Calculated properties

LDA predicts that NbPt3 [Pm-3m] (+1% biaxial strain in the (001) plane) has a theoretical E_gap of 0.0 eV. PBEsol predicts that Rb2LiRhF6 [Fm-3m] has a volume per atom of 14 A^3/atom. EAM (force field) gives Ta7Mo [Cmmm] (-1.6% biaxial strain in the (010) plane) a lowest optical-branch frequency at the BZ center (negative for an imaginary mode) of 83.89 1/cm. MACE-MPA-0 (machine-learned potential) predicts that Ti3NiPd2Ge3 [Amm2] (+4.5% uniaxial strain along [100], other dimensions held) has an energy relative to the unstrained structure of 19.44 meV/atom and a uniaxial stress σ (positive in tension) of 8.718 GPa. r2SCAN predicts that RuB [P-6m2] (remark: without LO-TO splitting) has a highest-frequency Γ mode without LO–TO splitting of 542 1/cm. PBEsol+DMFT gives WRuCoNi [Pmmm] (+2% biaxial strain in the (001) plane) a maximum dynamically screened moment of a d shell in the paramagnetic state of 0.432 Bohr magnetons, a largest instantaneous d-shell moment m_inst of 1.517 Bohr magnetons and a m*/m_band of 1.562. HSE06 gives CuNbO3 [C2/m] (+3% biaxial strain in the (100) plane, other dimensions held) a theoretical direct band gap of 2.436 eV, an energy relative to the unstrained structure of 17.26 meV/atom and an average of the two in-plane principal stresses (tension taken as positive) of 6.376 GPa. In the lab, unstrained CuNbO3 (C2/m) shows a smallest direct gap of 2.09 eV (powder, diffuse reflectance). r2SCAN gives Bi2ZrO5 [Cmc21] a volume per atom of 17 A^3/atom. PBEsol predicts that TaAuCo [P63/mmc] has a density ρ of 16.48 g/cm3, an avg. NN distance r_NN of 2.569 Å, a lattice parameter a of 4.383 Å, a unit-cell edge length c of 5.293 Å and an average nearest-neighbor distance at the 14-coordinate Au site of 2.826 Å. LAK predicts that ordered AlP0.5Sb0.5 [R3m] has a theoretical E_gap of 1.0 eV. PBEsol gives Au2InAlS2Se2 [C2] (-3% biaxial strain in the (010) plane, other dimensions held) a relative permittivity ε_r (electronic contribution, averaged over directions) of 9.028 and a directionally averaged long-wavelength refractive index of 3.005. HSE06 predicts that La3Tl2Ga [P-3m1] has a theoretical E_gap of 0.0 eV. PBEsol gives Cd4Co [I4/m] (+0.75% biaxial strain in the (001) plane) a lowest optical-branch frequency at the BZ center (negative for an imaginary mode) of 52.50 1/cm. r2SCAN predicts that Ni2AuZn3 [P4/mmm] has a density of electronic states g(E) within roughly 0.2 eV on either side of the Fermi level of 0.378 states/eV per atom. r2SCAN gives BeZnTeSe [Pmc21] an electron effective mass of 0.32 mₑ. PBEsol gives Hf3C2N [P-3m1] a volume per atom of 12 A^3/atom. HSE06 predicts that Cs2Ga2As2O [C2/m] (+6.75% shear strain between [100] and [010]) has a theoretical E_gap of 1.6 eV. r2SCAN gives ordered Ba0.5Ca0.5AuAs0.75P0.25 [Cm] (at 2 GPa) (remark: without LO-TO splitting) a highest-frequency Γ mode without LO–TO splitting of 274 1/cm. evGW0@PBEsol gives SiN2 [Pa-3] a theoretical E_gap of 6.8 eV. PET-OMat-S (machine-learned potential) gives NaAgHgGeSSe3 [P1] (+1% biaxial strain in the (010) plane) a volume per atom of 28 A^3/atom. OFR2 gives CdMn2TiO6 [R3] a maximum local spin moment of 4.363 Bohr magnetons. r2SCAN predicts that Zr6BSi2 [P-62m] has a phonon contribution to the basal-plane electrical resistivity at room temperature of 120.4 μΩ cm, a 300 K lattice-scattering resistivity along c of 33.96 μΩ cm, a total EPC strength λ of 0.523 and an average distance an electron travels between collisions at room temperature of 3.262 nm. LDA gives CdMg3O4 [Cmmm] a Voigt–Reuss–Hill shear modulus of 98.70 GPa, a Young's modulus E in the Hill approximation of 247.8 GPa, an isotropic Poisson ratio (VRH) of 0.256, an aggregate compressional wave velocity V_P of 7.622 km/s and a polycrystalline shear wave velocity of 4.368 km/s. OFR2 predicts that delafossite AgGaO2 [R-3m] has a volume per atom of 12 A^3/atom. In experiments on AgGaO2 (Pna21), the volume is 13.59 Å³/atom (293 K, diffraction). HSE06 predicts that CuNiGaAl [P4mm] has a density of electronic states g(E) within roughly 0.2 eV on either side of the Fermi level of 0.197 states/eV per atom, an average v_F of 11.31 10⁵ m/s, a Voigt–Reuss–Hill shear modulus of 52.15 GPa, a Young's modulus E in the Hill approximation of 139.1 GPa, an elastic stiffness constant C11 of 165.8 GPa and an elastic stiffness constant C12 of 128.2 GPa. r2SCAN gives Sn2Ge5C [Cmm2] (-0.8% biaxial strain in the (100) plane) a volume per atom of 22 A^3/atom. HSE06 gives orthorhombic ZnAs (-2.4% uniaxial strain along [010], other dimensions held) a theoretical direct band gap of 1.452 eV. DD-r²SCANH predicts that Si2Br [R-3m] has a theoretical direct band gap of 2.539 eV. MS0 gives Al5P3Sb2 [R3m] a hole eff. mass (directional harmonic avg.) of 0.281 mₑ. MACE-MPA-0 (machine-learned potential) predicts that Rb2CdZrO4 [I-4] (on the lattice of K2CdZrO4) (remark: doubtful: it relaxed to a cell whose proportions differ from the given one's by over 8%) has a lowest optical-branch frequency at the BZ center (negative for an imaginary mode) of 65.35 1/cm. HLE17 predicts that MnFe2Ge [Fm-3m] has a density of electronic states g(E) within roughly 0.2 eV on either side of the Fermi level of 1.182 states/eV per atom, an average v_F of 2.460 10⁵ m/s, a spin polarization near the Fermi level of -65.71 % and a maximum local spin moment of 3.091 Bohr magnetons. r²SCAN-L predicts that NbNi2Cu [I4/mmm] has a density of electronic states g(E) within roughly 0.2 eV on either side of the Fermi level of 0.928 states/eV per atom and an average v_F of 1.803 10⁵ m/s.